r2SCAN+rVV10 gives rhombohedral GeSb₃Se₆ (space group R3) a volume of 30 Å³ per atom.
r²SCAN gives hexagonal NdGaO₃ (space group P6₃cm) a volume of 14 Å³ per atom. Experimentally, NdGaO3 (Pnma) has a volume of 11.44 Å³/atom (diffraction).
r²SCAN predicts that MgZn2Se3 (space group Imm2) has a volume of 24 Å³ per atom.
HSE06 gives tetragonal La₂SnTe (space group I4₁/amd) a volume of 35 Å³ per atom.